{"compound": "SrLa2HfO6", "space_group": "R-3", "method": "DFT (LDA)", "calculated band-gap energy [eV]": 3.87}
{"compound": "CdSb2S4", "space_group": "R-3m", "method": "vdW-DF3-opt2", "calculated band-gap energy [eV]": 0.59}
{"compound": "Ge3Si3N8", "space_group": "R3", "system": "+1.5% biaxial strain in the (0001) plane, other dimensions held", "method": "hybrid DFT (HSE06)", "calculated band-gap energy [eV]": 4.21}
{"compound": "PdTe", "space_group": "F-43m", "method": "hybrid DFT (HSE06)", "calculated band-gap energy [eV]": 0.00, "experiment": "PdTe (P63/mmc): band gap = 0 eV (a metal, no gap)"}
{"compound": "Sr2Bi2O2Se3", "space_group": "C2/m", "system": "-3% biaxial strain in the (001) plane", "method": "DFT (r2SCAN)", "calculated band-gap energy [eV]": 1.29}
{"compound": "W3C2", "space_group": "Cmcm", "method": "HISS", "calculated band-gap energy [eV]": 0.00}
{"compound": "Cu2ZnSnS4", "space_group": "I-4", "system": "at 8 GPa", "method": "hybrid DFT (HSE06)", "calculated band-gap energy [eV]": 1.72}
{"compound": "Zn6SnSSe6", "space_group": "R3m", "method": "hybrid DFT (HSE06)", "calculated band-gap energy [eV]": 1.66}
{"compound": "Sc3GeN", "space_group": "Pm-3m", "system": "at 3 GPa", "method": "HSE12", "calculated band-gap energy [eV]": 0.00}
{"compound": "SnSi8C", "space_group": "R3m", "system": "-1.6% uniaxial strain along [11-20]", "method": "HSEsol", "calculated band-gap energy [eV]": 0.00}
{"compound": "C10H10Cl2CdN6O2", "space_group": "P-1", "system": "+1.2% biaxial strain in the (001) plane", "method": "rVV10", "calculated band-gap energy [eV]": 2.45}
{"compound": "MgRh6Pt", "space_group": "C2/m", "system": "at 2.5 GPa", "method": "DFT-PBEsol", "calculated band-gap energy [eV]": 0.00}